Computed values

## thallium arsenic selenide (R3m)
r²SCAN0 results
volume: 30.2 Å³ per atom
expt.: volume = 28.50 Å³/atom (diffraction)

## L12 TaRh3 (Pm-3m)
DFT-LDA results
volume: 13.9 Å³ per atom
expt.: volume = 14.38 Å³/atom (diffraction)

## sellaite (magnesium difluoride)
BEEF-vdW results
volume: 11.6 Å³ per atom
expt.: volume = 10.87 Å³/atom (diffraction)

## CsInTe<sub>2</sub> (cesium indium telluride) (C2/c)
PBE+D3 results
remark: it relaxed far from the starting structure
computed band gap: 1.47 eV
expt.: CsInTe2 (I4/mcm): band gap = 2.16 eV